Q: What does DFT (r2SCAN) give for NiPdGe (P4/nmm)?
A: The E_form is -0.44 eV/atom.

Q: What does DFT (r2SCAN) give for Ta3Sn (Pm-3n)?
A: The volume per atom is 18.5 A^3/atom.
Measurements on Ta3Sn (Pm-3n) find a volume of 18.36 Å³/atom (diffraction).

Task: estimate the DFT (r2SCAN) result for Ba2Au17 (R-3m).
Answer: B_0 112 GPa

Q: What does DFT (r2SCAN) give for LaRh3B2 (P6/mmm)?
A: The G is 97 GPa and the elastic modulus is 253 GPa.

Task: estimate the DFT (r2SCAN) result for Hf5C4N (C2/m).
Answer: volume per atom 12.3 A^3/atom

Task: estimate the r²SCAN+rVV10 result for In4GeSb2Te (I-42m).
Answer: lattice thermal conductivity along the most conductive direction at 300 K (BTE, r2SCAN) 6.33 W/m·K

Q: What does hybrid DFT (HSE06) give for SrHgCl4 (I4_1/a)?
A: The calculated smallest direct band-gap energy E_g,dir is 4.09 eV.

Task: estimate the DFT (r2SCAN) result for Mo11Cr5 (Pm).
Answer: E_form 0.12 eV/atom

Task: estimate the DFT (r2SCAN) result for Mg14CdZnO16 (P4/mmm).
Answer: net magnetic moment μ 0.00 μ_B/atom

Task: estimate the an optimally tuned hybrid with spin-orbit coupling result for RaSi6N8 (Imm2).
Answer: calculated energy band gap 5.25 eV

Q: What does r²SCAN+DMFT at 600 K with a fixed double counting give for Gd2Fe17C3 (R-3m)?
A: The relative change in resistivity for a tenfold reduction in the assumed scattering rate is 6 %, the S²σ (paramagnetic, DMFT, T = 600 K) is 0.0 μW/(cm K²) and the electronic contribution to the thermal conductivity of the paramagnetic phase at 600 K (DMFT) is 13.0 W/m·K.

Q: What does DFT (r2SCAN) give for HfTa2P (I-4)?
A: The G is 91 GPa and the elastic modulus is 238 GPa.

Task: estimate the DFT (r2SCAN) result for wurtzite-stannite Cu2MnGeS4.
Answer: maximum local moment m_max 4.15 μB, net magnetization 0.00 T and energy gain of the FM state over the most stable alternative spin configuration -7 meV per magnetic atom
Measurements on it find an ordered moment of 4.3 μB (for Mn, neutron diffraction).

Q: What does DFT (r2SCAN) give for CaLaZn10 (Pmmm)?
A: The E_form is -0.31 eV/atom.

Q: What does anisotropic Eliashberg theory in r²SCAN give for Rb2Ag2Zn (Immm) (spin-orbit: if heavy)?
A: The anisotropic Eliashberg Tc with the r2SCAN functional (incl. SOC correction, if any) is 0.4 K.

Q: What does r²SCAN+U give for CrSnSbO6 (P42nm)?
A: The lowest optical phonon frequency ω_opt(Γ) is 114 1/cm.

Task: estimate the DFT (r2SCAN) result for Ca2Zr3O8 (C2/m).
Answer: mass density 4.30 g cm⁻³, formation energy ΔE_cp relative to the most competing phases 59 meV/atom and E_coh 6.94 eV/atom

Q: What does r²SCAN+rVV10 give for tristrontium diphosphide (I-42d)?
A: The E_form is -1.27 eV/atom.
In experiments on Sr3P2 (phase not stated), the formation enthalpy is -152 kcal/mol, or -1.32 eV/atom (298 K).

Q: What does DFT (PBEsol) give for Lu2AgHg (Fm-3m)?
A: The E_form is -0.44 eV/atom.

Task: estimate the Boltzmann equation in r²SCAN, with Hg's mass set to 65.4 result for CuHg2AlTe4 (I-4) (temperature: 300, grain: 20, mass of: Hg, mass: 65.4).
Answer: relative coherence contribution to the lattice thermal conductivity at 300 K (BTE, r2SCAN, one element's mass changed) 4.30 %, four-phonon scattering fraction for heat-carrying modes at 300 K from the Boltzmann transport equation with r2SCAN and an altered atomic mass for one element 27.1 %, Λ_50 at 300 K (phonon BTE, r2SCAN, mass of one element changed) 78.5 nm, κ_ph,a (300 K, r2SCAN BTE, modified mass for one atomic species) 2.24 W/m·K, κ_L along b at 300 K (r2SCAN, phonon BTE, modified mass for one element) 2.24 W/m·K and r²SCAN Boltzmann transport lattice thermal conductivity κ_lat along c at 300 K with an artificial mass for one element 2.19 W/m·K

Q: What does Boltzmann equation in r²SCAN give for rock-salt cadmium monoxide?
A: The proportion of κ_L due to wave-like phonon tunnelling at 300 K (Boltzmann equation, r2SCAN) is 1.86 % and the mode-averaged phonon linewidth normalized by frequency at 300 K with the r2SCAN meta-GGA is 5.6 %.

Q: What does r²SCAN+U give for CaNiSi2O6 (C2/c)?
A: The IR intensity of the strongest mode is 1068 km/mol per formula unit, the summed intensity of all IR-active modes per unit volume is 64.12 km/mol per Å³, the strength of the most intense infrared absorption line normalised to the summed strength of all lines is 15 % and the ω_max(Γ) without LO-TO splitting is 1047 1/cm.

Q: What does r²SCAN+U give for FeAlTiO5 (Cmc2_1)?
A: The B_0 is 201 GPa.

Q: What does DFT (r2SCAN) give for In2Zr5N3 (R-3m)?
A: The r2SCAN resistivity of a square wire of width 8 nm at 300 K, including any spin-orbit correction is 86.0 μΩ·cm, the r2SCAN Drude scattering time τ of electrons at 300 K, including any SOC correction is 9.7 fs, the phonon-limited resistivity at 77 K from the Ziman formula (r2SCAN, including any spin-orbit correction) is 7.40 μΩ·cm, the r2SCAN plasma energy including any spin-orbit correction is 2.81 eV, the r2SCAN phonon-limited temperature coefficient of resistivity α at 300 K with any correction for spin-orbit coupling is 0.405 % per K and the maximum-to-minimum directional resistivity ratio is 1.22.